Simulation summary

Ru2CuAl6 (space group Immm), fixed Ag2CuAl6 cell by HSE06 hybrid DFT -> theoretical band gap Eg 0.00 eV
NaTiHfTe4 (space group Cm) by r2SCAN meta-GGA -> cell volume per atom 31.1 Å3/atom
CrMnSe4 (space group C2/m) by DFT-LDA -> total magnetic moment per atom 0.86 μB/atom
CoAu5Ga2Bi2 (space group P3m1) by PBEsol+DMFT -> largest long-lived d-shell local moment in the paramagnetic state 0.315 μB, largest instantaneous d-shell magnetic moment 1.382 μB, quasiparticle mass renormalization 1.233
ordered Cd0.5Zn0.5Se0.875Te0.125 (space group Pmm2) by PBEsol+D3 (remark: doubtful: it includes the strain energy of another functional's geometry) -> formation energy from the elements -0.47 eV/atom
TiAl2 (space group I41/amd), +1.5% biaxial strain in the (001) plane by r2SCAN meta-GGA -> cell volume per atom 16.0 Å3/atom [measured: unstrained TiAl2 (Cmmm): volume 16.09 Å³/atom (diffraction)]
PbPr2Sc2O7 (space group I4/mmm) by DFT (PBEsol) -> formation energy from the elements -3.05 eV/atom
Sr3Si2O7 (space group I4/mmm) by DFT (PBEsol) -> formation energy from the elements -2.94 eV/atom
Ba2Cu2Cd2Te5 (space group C2/m) by HSE06 hybrid DFT -> formation energy from the elements -0.98 eV/atom
Rb3CrS4 (space group I-43m), fixed Rb3CrSe4 cell by r2SCAN meta-GGA -> theoretical band gap Eg 0.00 eV
rhodochrosite (manganese(II) carbonate), -1% [0001] uniaxial strain by r2SCAN meta-GGA (remark: doubtful) -> direction-averaged hole mass mh (harmonic mean) 3.474 m_0
Ti6NiAl (space group Pm-3) by DFT (PBEsol) -> DOS within ~0.2 eV of EF 1.332 states/eV per atom, arithmetic mean of the Voigt and Reuss shear moduli 38.12 GPa, isotropic Young's modulus in the Voigt–Reuss–Hill (VRH) scheme 104.1 GPa, C11 210.7 GPa, C12 87.57 GPa, C44 27.37 GPa
Mo2Co5Ir (space group Amm2) by HSE06 hybrid DFT -> total magnetic moment per atom 0.82 μB/atom
C3H3BrN2S3 (space group P2_1/m) by r²SCAN+D3(BJ) -> direction-averaged hole mass mh (harmonic mean) 2.533 m_0
MgLaNi2Sb2 (space group P-3m1), fixed MgLaNi2As2 cell by r2SCAN meta-GGA -> mean nearest-neighbour (NN) spacing 2.577 Å, mean Sb-site bond distance (CN = 10) 2.776 Å
FeMnSb2O8 (space group Cmmm) by HSE06 hybrid DFT -> maximum local spin moment 4.271 μB
CuNiSn (space group P-62m) by PBEsol+DMFT -> largest long-lived d-shell local moment in the paramagnetic state 0.051 μB, largest instantaneous d-shell magnetic moment 0.939 μB, quasiparticle mass renormalization 1.208
Ti6C3S2 (space group C2/m), -2% biaxial strain in the (100) plane by HSE06 hybrid DFT -> DOS within ~0.4 eV of EF 0.354 states/eV per atom, strain-induced change in total energy 10.52 meV atom⁻¹, average in-plane stress (tensile positive) -6.642 GPa
Mg2SiO4 (space group P-3m1), -1.6% biaxial strain in the (0001) plane by MS2 -> theoretical band gap Eg 5.38 eV [measured: unstrained Mg2SiO4 (forsterite, Pnma): band gap 8.8 eV (298 K, approximate value)]
PdLi4 (space group Immm) by PET-OMAD-S (machine-learned potential) -> formation energy from the elements -0.20 eV/atom
Rb2LiAsF6 (space group Fm-3m), -3.6% [001] uniaxial strain by M06-SX -> theoretical Eg (direct) 6.918 eV
CdSnGePAs (space group P1) by HSE06 hybrid DFT (remark: without LO-TO splitting) -> top zone-centre optical mode 334 1/cm
CaCuFeGe2 (space group I-4m2) by vdW-DF-cx (remark: not the ground state) -> DOS within ~0.2 eV of EF 0.708 states/eV per atom, spin polarisation in the vicinity of the Fermi level -30.11 %, maximum local spin moment 1.955 μB
AlTa2W5 (space group Pm) by DFT (PBEsol) -> DOS within ~0.2 eV of EF 0.650 states/eV per atom